DFT results

crystal & symmetry & case & experiment & functional & remark & result \\
\hline
cubic Ge1 Mg2 O4 & Fd$\bar{3}$m & - & - & Boltzmann equation in r2SCAN & - & wave-like tunneling fraction of the lattice thermal conductivity at 300 K from the Boltzmann transport equation with r2SCAN 2.00 %; ratio of maximum to minimum directional lattice thermal conductivity at 300 K from the Boltzmann transport equation with the r2SCAN functional 1.00; smallest principal value of the lattice thermal conductivity tensor at 300 K from the Boltzmann transport equation with r²SCAN 34.30 W/mK; average relative linewidth ⟨Γ/ω⟩ at 300 K from the r2SCAN phonon Boltzmann equation 0.75 %; orientation-averaged phonon thermal conductivity at 300 K from r²SCAN Boltzmann transport calculations 34.30 W/mK; direction-averaged κ$_L$ (r2SCAN, 300 K, 20 nm grains) 9.18 W/mK \\
sigma-Ni$_2$P$_2$O$_7$ & - & - & volume = 10.42 Å³/atom (diffraction) & r2SCAN+U & - & volume per atom 10.4 A^3/atom \\
tetragonal Ca2 N2 Zn1 & I4/mmm & (110)-oriented surface & - & DFT (r2SCAN) & - & ionization energy 3.65 eV \\
rhombohedral I2 Sc2 Si1 & R$\bar{3}$m & gap: own, wavelength: 193, period: 100, width: 30, height: 150 & - & Meep, on r2SCAN & - & extinction ratio of the wire grid at 193 nm 20.8 dB; optical transmission through the wire-grid polarizer (WGP) at 193 nm 31 % \\
orthorhombic Cd1 Mg2 Se5 Zn2 & Cmc2$_1$ & - & - & hybrid DFT (HSE06) & - & calculated band gap E$_g$ 2.77 eV \\
Ga2TeSe2 & I41md & - & - & DFT (r2SCAN) & - & elastic shear modulus 19 GPa; tensile modulus 45 GPa \\
tetragonal Ga2 Ge1 Te1 & I$\bar{4}$2d & gap: G0W0, wavelength: 248, thickness: 500 & - & r2SCAN+rVV10 with independent particles and G0W0's gap & - & spread of the absorption onset energy E$_{onset}$ between polarisations 0.10 eV; absorption coefficient at 248 nm 158.96 per μm; theoretical maximum solar cell efficiency for a film 500 nm thick 29.7 %; IPA optical dielectric constant 12.34 \\
hexagonal Au1 Si1 Y1 & P$\bar{6}$2m & - & - & r2SCAN, with independent particles & - & film k at 248 nm 2.15; film refractive index at 248 nm 1.68 \\
Tc2Fe3Si & I41/amd & - & - & DFT (r2SCAN) & the magnetic order is undecided & magnetic moment per atom 0.00 Bohr magnetons per atom \\
Sc4SbTe4 & C2/m & - & - & the Boltzmann equation for a metal (on r2SCAN's electron-phonon coupling, with PBEsol's spin-orbit correction) & - & r2SCAN electron mean free path at 300 K, including any spin-orbit correction 9.7 nm; phonon-limited electrical resistivity at 300 K (r2SCAN, including any spin-orbit correction) 35.55 μΩ cm; r2SCAN resistivity of a square wire of width 8 nm at 300 K, including any spin-orbit correction 62.8 μΩ cm; τ$_{Drude}$(300 K) 19.2 fs; ratio of worst-direction to best-direction resistivity in r2SCAN, after any SOC correction 1.56; lowest principal value of ρ$_e$-ph at 300 K from r2SCAN with any correction for spin-orbit interaction 30.27 μΩ cm \\
HfSeS & P3m1 & - & - & r2SCAN+D4 & - & formation enthalpy -1.68 eV atom⁻¹ \\
Zn2SnSiAs4 & I-4 & - & - & DFT (r2SCAN) & - & lattice thermal conductivity along the a axis at 300 K from the Boltzmann transport equation with r2SCAN 15.14 W/mK; κ$_L$ along b at 300 K (r2SCAN, phonon BTE) 15.14 W/mK; κ$_L$ along c at 300 K (r2SCAN-BTE) 14.70 W/mK; mean free path above which phonons carry half of the heat at 300 K (Boltzmann transport, r²SCAN) 217.6 nm; isotopically pure average lattice thermal conductivity at 300 K (r2SCAN, BTE) 15.49 W/mK; four-phonon scattering fraction for heat-carrying modes at 300 K from the Boltzmann transport equation with r2SCAN 8.7 % \\
tetragonal Al2 As1 Sb1 & P$\bar{4}$m2 & (112)-oriented surface & - & r2SCAN+rVV10 & - & E$_{surf}$ 0.81 J m⁻² \\
chalcopyrite AgGaSe$_2$ & - & - & band gap = 1.8 eV (chalcopyrite, 298 K) & hybrid DFT (HSE06) & - & calculated band gap E$_g$ 1.44 eV \\
orthorhombic Al1 C1 Y1 & Cmcm & (001)-oriented surface & - & r2SCAN+rVV10 & - & work function 3.59 eV \\
monoclinic Mo2 V1 W2 & C2/m & (310)-oriented surface & - & DFT (r2SCAN) & - & work function 4.37 eV \\
monoclinic Cu3 Pd4 & C2/m & - & - & G0W0 from r2SCAN & - & τ$_e$ at 2 eV (G₀W₀) 8.9 fs; λ$_{IMFP}$ of electrons at an energy of 2 eV (G0W0) 9.2 nm; λ$_{IMFP}$ of electrons at an energy of 5 eV (G0W0) 2.4 nm; quasihole lifetime at 2 eV from one-shot GW 2.0 fs; hole λ$_{inel}$ (2 eV, G₀W₀) 0.3 nm \\
orthorhombic Lu1 O3 Sm1 & Pnma & - & - & r2SCAN+rVV10 & - & formation enthalpy -3.82 eV atom⁻¹ \\
ZnMnTi2O6 & R3 & - & - & r2SCAN+U & - & MFP above which phonons contribute half of κ$_L$ at 300 K from the Boltzmann transport equation with r²SCAN+U 38.4 nm; 4-phonon to total scattering rate ratio τ$_{4ph}$⁻¹/τ$_{tot}$⁻¹ for heat-carrying modes (phonon BTE, r2SCAN+U, 300 K) 10.4 % \\
Y3MnO7 & C2221 & - & - & HSE06, on the structure from r2SCAN & - & electronic part of the relative permittivity (ε$_{el}$) 5.13 \\
trirutile Cr$_2$TeO$_6$ & - & - & - & Boltzmann equation in r2SCAN+U & - & κ$_C$/(κ$_P$ + κ$_C$) at T = 300 K (r2SCAN+U phonon BTE) 0.79 %; mean phonon Γ/ω at 300 K (r2SCAN+U BTE) 0.53 % \\
MgAgSb & F-43m & (331) surface & - & DFT (r2SCAN) & perhaps lowered by a distortion & E$_{surf}$ 0.74 J m⁻² \\
tetragonal As3 Ni4 Rb1 & P4/mmm & - & - & r2SCAN+rVV10 & - & ω$_p$,mid/ω$_p$,max (principal values) 1; flat-surface solar absorptance 45 %; luminous transmittance in daylight (10 nm film) 39 %; negative of the ratio of the real to the imaginary part of the permittivity at 633 nm 0.50; reflectance (633 nm) 61 %; reflectance difference between polarizations at 633 nm 13 points \\
cubic Cu2 O1 Ti4 & Fd$\bar{3}$m & (111)-oriented surface & - & DFT (r2SCAN) & - & E$_{surf}$ 2.09 J m⁻² \\